We ran PBE+D3(BJ) on a nanosheet of 4Hc-tantalum diselenide (1 ML) and found that its E_vac − E_F is 5.36 eV. Experiment gives TaSe2 (P63/mmc) a work function of 5.5 eV (film, 4 layers, in-situ ultraviolet photoemission).
We ran DFT-PBEsol on the (112̄0) ZrWC₂ surface [P6̄m2, No. 187] (film thickness 6.2 Å) and found that its E_vac − E_F is 3.79 eV.
We ran DFT-PBEsol on a (100) slab of barium monosilicide (approx. thickness 8 Å, Sr instead of the outermost Ba) and found that its E_vac − E_F is 3.40 eV.
We ran DFT-PBEsol on a sheet of PdTa2S3Se3 (remark: doubtful) and found that its E_vac − E_F is 5.51 eV.
We ran DFT-PBE on the (010) orthorhombic CV₂ surface (film thickness 11.5 Å) and found that its E_vac − E_F is 3.56 eV.
When the (101) beta-tin surface (film thickness 22.7 Å) is calculated with DFT-PBE, the E_vac − E_F is 4.05 eV. In experiments on Sn (I41/amd), the work function is 4.4 eV (W0 in W = W0 + alpha T, extrapolated to 0 K, thermionic emission).
We ran DFT-r2SCAN on the (001) surface of WGe2 [I4/mmm] (16.4 Å film) and found that its E_vac − E_F is 4.60 eV.
When the (0001) 4H-copper surface [P6₃/mmc, No. 194] (film thickness 14.5 Å) is calculated with MS2 (remark: doubtful: the k-mesh, or the interpolation on it, may be too coarse), the E_vac − E_F is 4.93 eV. In experiments on Cu (Fm-3m), the work function is 4.7 eV (photoelectric).
When the (001) W₂MoSi₆ surface [C222, No. 21] (film thickness 6.6 Å) is calculated with DFT (LDA), the E_vac − E_F is 4.61 eV.
We ran DFT-r2SCAN on the (010) surface of Fe2Co2PtNi [Amm2] (3.6 Å film) and found that its E_vac − E_F is 4.63 eV.
We ran PBE+D3(BJ) on the (001) Li₂AgSn₂ surface [I4₁/amd, No. 141] (film thickness 5.0 Å) and found that its E_vac − E_F is 3.44 eV.
We ran WC on the (311) face-centered cubic magnesium surface (film thickness 6.8 Å) and found that its E_vac − E_F is 3.55 eV. Experiment gives Mg (P63/mmc) a work function of 3.66 eV.
When the (10-10) surface of alpha-NiS [P63/mmc] (12.0 Å film) is calculated with DFT-PBE, the E_vac − E_F is 5.38 eV.
We ran DFT-r2SCAN on the (101̄0) HfMnGe surface [P6̄2m, No. 189] (film thickness 11.3 Å) (remark: doubtful) and found that its E_vac − E_F is 3.66 eV.
We ran DFT-r2SCAN on the (001) surface of rock-salt HfN [Fm-3m] (11.2 Å film) and found that its E_vac − E_F is 2.11 eV. Experimentally, HfN (Fm-3m) has a work function of 3.7 eV.
When the (110) surface of beta-SrSi2 [I41/amd] (14.0 Å film) is calculated with DFT-r2SCAN, the E_vac − E_F is 3.32 eV.
When the (001) surface of BaPtGe [P213] (6.8 Å film) is calculated with DFT-PBE, the E_vac − E_F is 2.93 eV.
We ran DFT (LDA) on a (100) slab of LiAl₃ (approx. thickness 10 Å, In instead of the outermost Al) and found that its E_vac − E_F is 4.11 eV.
When a (110) slab of BeAlB (approx. thickness 9 Å, Mg instead of the outermost Al) is calculated with DFT-PBE, the E_vac − E_F is 3.85 eV.
When a nanosheet of TiSnSe₄ [P2/m, No. 10] (2 monolayers) is calculated with DFT-PBEsol, the E_vac − E_F is 5.78 eV.
We ran r2SCAN+rVV10+SOC on the (001) orthorhombic palladium monosilicide surface (film thickness 18.3 Å) and found that its E_vac − E_F is 4.73 eV.
When the (001) Hf₂ZrC₃ surface [Immm, No. 71] (film thickness 9.8 Å) is calculated with DFT-r2SCAN, the E_vac − E_F is 3.44 eV.
When the (110) rock-salt titanium nitride surface (film thickness 4.5 Å) is calculated with DFT (LDA), the E_vac − E_F is 3.67 eV. Measurements on TiN (Fm-3m) find a work function of 4.5 eV (approximate value).
When the (100) IrPtGe₂ surface [Pmn2₁, No. 31] (film thickness 5.5 Å) is calculated with DFT (LDA), the E_vac − E_F is 5.00 eV.